DFT results

## orthorhombic antiperovskite Ca3SiO (No. 62)
HSE06 results
heat of formation: -1.50 eV atom⁻¹

## orthorhombic La3Ge2Si(021) slab (No. 63)
r²SCAN results
adsorption energy of the undissociated N2 molecule with the r²SCAN meta-GGA: -0.89 eV

## trigonal CuSiAsS (No. 156)
HSE06 results
mean atomic volume: 19.3 Å³/atom

## orthorhombic In2AlAs3 (No. 20)
r²SCAN+rVV10 results
heat of formation: -0.44 eV atom⁻¹

## monoclinic Ca3Y2GeS4 (No. 12)
r²SCAN results
bulk modulus K: 67 GPa

## orthorhombic Ti2BN (No. 51)
r²SCAN results
magnetization M: 0.00 μB/atom

## tetragonal KGaSe2 (No. 140), pH: 7
a Pourbaix diagram (r²SCAN, with tabulated energies of ions and oxides) results
energy above the Pourbaix hull at pH = 7 and E = 1.23 V: 2.85 eV atom⁻¹
atomic fraction lost to dissolution or gas evolution at pH 7 and 1.23 V (excluding O and H): 75 %
V(O-containing solid products)/V(parent) at pH 7, E = 1.23 V: 0.2

## orthorhombic RbBa2Sr2Ca2H5S4 (No. 68)
a fit to the RPA's screening (on r²SCAN's bands) results
inverse screening length: 1.21 Å⁻¹

## monoclinic CsCaYTe3 (No. 11)
r²SCAN+rVV10 results
mean atomic volume: 36.9 Å³/atom

## rhombohedral RbPaSb2 (No. 166)
HSE06 results
calculated smallest direct gap: 1.62 eV
calculated SOC-corrected band gap: 1.14 eV

## rhombohedral Zr2WRe3(21-31) slab (No. 166)
r²SCAN results
work function φ: 3.86 eV

## cubic Sc7TiP8 (No. 225)
r²SCAN results
density: 3.46 g/cm3
energy above the convex hull of competing phases: 15 meV per atom
energy of cohesion: 5.38 eV atom⁻¹
DOS at E_F: 0.17 per eV per atom

## monoclinic ordered Mg0.5Zn0.5Se2 (No. 14)
r²SCAN results
heat of formation: -0.71 eV atom⁻¹

## hexagonal Fe6BAs2 (No. 189)
r²SCAN results
mean atomic volume: 11.7 Å³/atom

## orthorhombic Zr2Sn(112) slab (No. 62)
r²SCAN results
work function φ: 3.91 eV

## Bi2Ni9Se2S6 (Pmmm)
r²SCAN results
mean atomic volume: 15.5 Å³/atom